At the PBEsol level, SnGeSb2Te5 (P1) (P1 order with 56% unlike pairs) shows an average volume per atom of 31.0 Å3/atom.

At the PBEsol level, B4 magnesium oxide (at 1.5 GPa) shows an average volume per atom of 10.9 Å3/atom. In experiments on MgO (Fm-3m) at ambient pressure, the volume is 9.34 Å³/atom (diffraction).

At the PBEsol level, wurtzite CdS (P63mc) (started as wurtzite) shows an average volume per atom of 24.8 Å3/atom. Experimentally, CdS (P63mc) has a volume of 25.12 Å³/atom (diffraction).

At the SevenNet-l3i5 (machine-learned potential) level, lead titanate (Amm2, orthorhombic) shows an average volume per atom of 13.1 Å3/atom. Experimentally, PbTiO3 (P4mm) has a volume of 12.63 Å³/atom (diffraction).

At the SevenNet-0 (machine-learned potential) level, HfTiGe2Si2 (C2) (-1.6% uniaxial strain along [001]) shows an average volume per atom of 15.9 Å3/atom.

At the PBE level, Ag$_{2}$GePbSe$_{4}$ (I-4, tetragonal) shows an average volume per atom of 29.7 Å3/atom.

According to PBEsol, AgCsO (I4/mmm, tetragonal) (+1.5% [100] uniaxial strain) has an average volume per atom of 26.5 Å3/atom. When unstrained AgCsO (I4/mmm) is measured, the volume is 26.96 Å³/atom (diffraction).

According to PBEsol, B2 MnNi has an average volume per atom of 11.9 Å3/atom. In experiments on it, the volume is 13.23 Å³/atom (diffraction).

According to PBE+D3(BJ), Al$_{4}$S$_{3}$Se$_{3}$ (P2/m, monoclinic) has an average volume per atom of 19.7 Å3/atom.

According to PBE, Ge$_{2}$Pd$_{6}$Si (P3, trigonal) (+2.4% isotropic strain within the (0001) plane) has an average volume per atom of 15.2 Å3/atom.

At the PET-OMAD-S (machine-learned potential) level, Ge$_{2}$TaTi (Pmm2, orthorhombic) shows an average volume per atom of 16.0 Å3/atom.

According to optB88-vdW, Mo$_{2}$S$_{3}$Se (P3m1, trigonal) has an average volume per atom of 19.2 Å3/atom.

At the PBE level, Al$_{2}$As$_{2}$In$_{2}$PSb (Pmm2, orthorhombic) shows an average volume per atom of 27.1 Å3/atom.

At the PBE level, GeSi (P1, triclinic) shows an average volume per atom of 19.9 Å3/atom.

According to GFN1-xTB (tight binding), AsB$_{2}$N (P-4m2, tetragonal) (-1% isotropic strain within the (110) plane) has an average volume per atom of 9.4 Å3/atom.

At the r2SCAN+D3(BJ) level, AuO2F6 (P-1) (-1% uniaxial strain along [100]) shows an average volume per atom of 12.5 Å3/atom. When unstrained AuO2F6 (P-1) is measured, the volume is 13.06 Å³/atom (diffraction).

At the MACE-MPA-0 (machine-learned potential) level, Na3As-type lithium phosphide shows an average volume per atom of 14.8 Å3/atom. In the lab, Li3P (P63/mmc) shows a volume of 14.63 Å³/atom (167 K, diffraction).

According to PBEsol, BiF$_{4}$K (R-3m, rhombohedral) has an average volume per atom of 17.0 Å3/atom.

At the PET-OMat-S (machine-learned potential) level, EuSe$_{4}$SiZn (Ama2, orthorhombic) (+1% isotropic strain within the (010) plane) shows an average volume per atom of 27.0 Å3/atom.

According to r2SCAN, LuYAl2O6 (P4/mmm) has an average volume per atom of 9.9 Å3/atom.

At the PBE level, HfSn3O8 (Pmmm) shows an average volume per atom of 11.3 Å3/atom.

According to PET-OMAD-S (machine-learned potential), CdZn4S5 (R3m) has an average volume per atom of 20.3 Å3/atom.

According to PBE+D3(BJ), ReSeTe (P-6m2, hexagonal) has an average volume per atom of 21.6 Å3/atom.

According to PBEsol, Ca$_{3}$HgO$_{4}$ (P4/mmm, tetragonal) has an average volume per atom of 13.7 Å3/atom.